Computed values

spiroffite (Mn<sub>2</sub>Te<sub>3</sub>O<sub>8</sub>) by HSE06 => cell volume per atom 16.0 Å³ per atom [measured: volume = 15.67 Å³/atom (diffraction)]
Co3Ga2Ge [Cmmm] by r2SCAN => cell volume per atom 11.7 Å³ per atom
Hf<sub>3</sub>GaC (hafnium gallium carbide) [Cmcm, No. 63] by r2SCAN => cell volume per atom 16.9 Å³ per atom
YFe<sub>4</sub>Ge<sub>2</sub> (yttrium iron germanide) [Pnnm, No. 58] by r2SCAN => cell volume per atom 15.1 Å³ per atom
Bi9In27Te18F [I-4m2], no spin by r²SCAN+rVV10 => cell volume per atom 29.4 Å³ per atom
VW2O6 [P42/mnm] by r2SCAN => cell volume per atom 10.8 Å³ per atom
YIrSi [P213] by r2SCAN => cell volume per atom 20.0 Å³ per atom
zvyagintsevite (Pd<sub>3</sub>Pb) by PBEsol => cell volume per atom 16.4 Å³ per atom [measured: volume = 16.16 Å³/atom (diffraction)]
Mg<sub>36</sub>TcIr<sub>17</sub> intermetallic [P4/mmm, No. 123] by PBEsol => cell volume per atom 16.5 Å³ per atom
Lu<sub>8</sub>Y<sub>7</sub>TiO<sub>18</sub>(O<sub>2</sub>)<sub>7</sub> [P1, No. 1] by r2SCAN => cell volume per atom 12.3 Å³ per atom
ScCo<sub>3</sub>C (scandium cobalt carbide) [Pm-3m, No. 221] by r2SCAN => cell volume per atom 11.2 Å³ per atom
AgIn<sub>3</sub>As<sub>2</sub>Se<sub>2</sub> [P-4m2, No. 115] by r2SCAN => cell volume per atom 28.3 Å³ per atom